Simulation summary

DFT-PBEsol run on BaSn2S3 (space group C2/c) (remark: without LO-TO splitting) finished: highest zone-center phonon frequency = 299 cm-1
PET-OMat-S (machine-learned potential) run on Nb2WCN2 (space group Amm2, #38) (remark: without LO-TO splitting) finished: highest zone-center phonon frequency = 635 cm-1
DFT-r2SCAN run on ordered Mg0.6Zn0.4S (space group R3m, #160), lattice parameters set to Cd3Zn2S5 values (remark: without LO-TO splitting) finished: highest zone-center phonon frequency = 381 cm-1
DFT-HSE06 run on Rb2LiBi (space group Cmcm, #63), biaxial ε_∥ = +1%, (001) plane (remark: without LO-TO splitting) finished: highest zone-center phonon frequency = 406 cm-1
BLYP run on Cd3ZnS3Te (space group R3m, #160) (remark: without LO-TO splitting) finished: highest zone-center phonon frequency = 246 cm-1
BEEF-vdW run on SO2 (space group Aea2), at 1 GPa (remark: without LO-TO splitting) finished: highest zone-center phonon frequency = 1247 cm-1; vs observed: SO2 (Aea2) at ambient pressure: highest zone-centre phonon = 1322 cm⁻¹ (infrared absorption)
DFT-r2SCAN run on Na3AgO2 (space group Ibam, #72) (remark: without LO-TO splitting) finished: highest zone-center phonon frequency = 484 cm-1
PET-OMat-S (machine-learned potential) run on SrGa2P2 (space group R-3m, #166) (remark: without LO-TO splitting) finished: highest zone-center phonon frequency = 307 cm-1
DFT-r2SCAN run on Al3PSb2 (space group P3m1, #156), lattice parameters set to Ga3PSb2 values (remark: without LO-TO splitting) finished: highest zone-center phonon frequency = 428 cm-1
DFT-PBEsol run on NbRh3 (space group Pm-3m), +1.5% biaxial strain in the (110) plane (remark: without LO-TO splitting) finished: highest zone-center phonon frequency = 225 cm-1
DFT-PBEsol run on Mg2PbSe4 (space group I-42m, #121) (remark: without LO-TO splitting) finished: highest zone-center phonon frequency = 288 cm-1
DFT-PBEsol run on Cd2HgZnSe4 (space group Cm, #8), biaxial ε_∥ = +1.6%, (001) plane (remark: without LO-TO splitting) finished: highest zone-center phonon frequency = 202 cm-1